Fe2P (No. 189)
functional: HSEsol
remark: in its own antiferromagnetic order
magnetization M: 0.0 Bohr magnetons per atom
experimental value: net moment = 0.98 μB/atom (by magnetisation measurements, on a single crystal)

monoclinic WO2 (No. 14)
functional: PBE+U
magnetization M: 0.7 Bohr magnetons per atom

triclinic CuWO4 (P-1)
functional: r²SCAN+D4
remark: in its own antiferromagnetic order
magnetization M: 0.0 Bohr magnetons per atom

fcc Ir (No. 225)
functional: AM05
magnetization M: 0.0 Bohr magnetons per atom

L12 ThRh3
functional: HSE06
magnetization M: 0.0 Bohr magnetons per atom

FeSi2 (Cmce)
functional: AM05
magnetization M: 0.0 Bohr magnetons per atom

URu2Si2 (I4/mmm)
functional: LAK
remark: in its own antiferromagnetic order
magnetization M: 0.0 Bohr magnetons per atom

B2 HfRu (No. 221)
functional: BEEF-vdW
magnetization M: 0.0 Bohr magnetons per atom

Cu2MnAl Heusler alloy (Fm-3m)
functional: revPBE
magnetization M: 0.9 Bohr magnetons per atom
experimental value: saturation moment per atom = 1.02 μB (printed as average moment per Mn atom)

trirutile-type NiTa2O6
functional: optB86b-vdW
remark: in its own antiferromagnetic order
magnetization M: 0.0 Bohr magnetons per atom

szomolnokite (FeSO4·H2O) (No. 15)
functional: r²SCAN+U
remark: in its own antiferromagnetic order
magnetization M: 0.0 Bohr magnetons per atom

orthorhombic Ba2YCu3O7
functional: r2SCAN
remark: in its own antiferromagnetic order
magnetization M: 0.0 Bohr magnetons per atom